Calculated properties

Task: estimate the AM05 result for Au4Ga3Pb3 (space group P3m1).
Answer: average volume per atom 23 A^3/atom

Q: What does DFT (PBEsol) give for Zr3Ni3Ge2Si (space group P-62m)?
A: The average volume per atom is 15 A^3/atom.

Q: What does r2SCAN meta-GGA give for CsY5S8 (space group C2/m) (-1.2% biaxial strain in the (001) plane)?
A: The average volume per atom is 27 A^3/atom.

Q: What does r2SCAN meta-GGA give for the platinum gallium sulfide Pt2GaS3 (space group Cm)?
A: The average volume per atom is 19 A^3/atom.

Q: What does r2SCAN meta-GGA give for the barium bismuth oxide BaBi2O4 (space group Cmcm)?
A: The average volume per atom is 17 A^3/atom.

Q: What does DFT (PBEsol) give for Cu7Ag (space group P-6m2)?
A: The average volume per atom is 12 A^3/atom.

Task: estimate the MACE-MPA-0 (machine-learned potential) result for the cadmium tin copper oxide CdSnCu2O4 (space group Pmm2).
Answer: average volume per atom 16 A^3/atom

Task: estimate the MACE-MPA-0 (machine-learned potential) result for NaSbSe2 (space group C2/c).
Answer: average volume per atom 28 A^3/atom

Q: What does r²SCAN-L give for yttrium disulfide (space group P21/c)?
A: The average volume per atom is 20 A^3/atom.

Task: estimate the DFT-LDA result for CsCl-type strontium oxide (at 10 GPa).
Answer: average volume per atom 13 A^3/atom
In experiments on SrO (Fm-3m) at ambient pressure, the volume is 17.01 Å³/atom (diffraction).

Task: estimate the DFT (PBEsol) result for BaNiF6 (space group R-3m).
Answer: average volume per atom 13 A^3/atom

Q: What does r2SCAN meta-GGA give for CaNiO2 (space group P4/mmm)?
A: The average volume per atom is 11 A^3/atom.

Task: estimate the SevenNet-l3i5 (machine-learned potential) result for NbCr5 intermetallic (space group Cmmm).
Answer: average volume per atom 13 A^3/atom

Q: What does PET-OMat-S (machine-learned potential) give for Nb2FeLaO7Cl (space group P4/mmm)?
A: The average volume per atom is 16 A^3/atom.

Q: What does DFT (PBEsol) give for CdMoN2 (space group P63mc) (-0.5% uniaxial strain along [0001])?
A: The average volume per atom is 12 A^3/atom.

Task: estimate the DFT (PBEsol) result for Zr3TaC2 (space group C2/m).
Answer: average volume per atom 16 A^3/atom

Q: What does DFT (PBEsol) give for the lanthanum yttrium tantalum oxide LaYTa2O8 (space group C2)?
A: The average volume per atom is 13 A^3/atom.

Task: estimate the DFT (PBEsol) result for Au6InSn (space group P-6m2).
Answer: average volume per atom 18 A^3/atom

Q: What does r²SCAN+D3(BJ) give for 1T-zirconium ditelluride (+0.8% uniaxial strain along [1-100])?
A: The average volume per atom is 31 A^3/atom.

Q: What does BEEF-vdW give for RhCuIn3 intermetallic (space group I4mm)?
A: The average volume per atom is 20 A^3/atom.

Q: What does MACE-MPA-0 (machine-learned potential) give for the hafnium titanium zirconium oxide HfTiZr2O2 (space group P1) (at 6 GPa)?
A: The average volume per atom is 15 A^3/atom.

Task: estimate the rev-vdW-DF2 result for MoPt3Se8 (space group C2/m).
Answer: average volume per atom 21 A^3/atom

Q: What does HSE06 hybrid DFT give for YRu2Cd3 intermetallic (space group P6/mmm) (at 10 GPa)?
A: The average volume per atom is 18 A^3/atom.

Q: What does DFT (PBEsol) give for HfNbCGe (space group P-3m1)?
A: The average volume per atom is 15 A^3/atom.

Q: What does DFT (PBEsol) give for the manganese nickel arsenide MnNi2As (space group P4/mmm) (-1.6% biaxial strain in the (001) plane)?
A: The average volume per atom is 11 A^3/atom.

Q: What does HSE06 hybrid DFT give for Ba4SnGe3O12 (space group P1) (-2% biaxial strain in the (001) plane)?
A: The average volume per atom is 17 A^3/atom.

Q: What does SG4 give for the scandium indium sulfide ScInS2 (space group P-3m1)?
A: The average volume per atom is 22 A^3/atom.

Task: estimate the rVV10 result for carbon diselenide (space group Pa-3).
Answer: average volume per atom 18 A^3/atom

Task: estimate the LAK result for Ni2CuSn (space group Fm-3m).
Answer: average volume per atom 14 A^3/atom
Measurements on Ni2CuSn (Fm-3m) find a volume of 13.05 Å³/atom (diffraction).

Task: estimate the r2SCAN meta-GGA result for MgK2Cl2I2 (space group I4/mmm) (at 0.5 GPa).
Answer: average volume per atom 31 A^3/atom

Task: estimate the DFT (PBEsol) result for HfRh5 intermetallic (space group Cmmm) (-1.5% biaxial strain in the (100) plane).
Answer: average volume per atom 14 A^3/atom

Task: estimate the r²SCAN+rVV10 result for tin monosulfide (space group Amm2).
Answer: average volume per atom 26 A^3/atom
As measured, SnS (Pnma) has a volume of 24.31 Å³/atom (diffraction).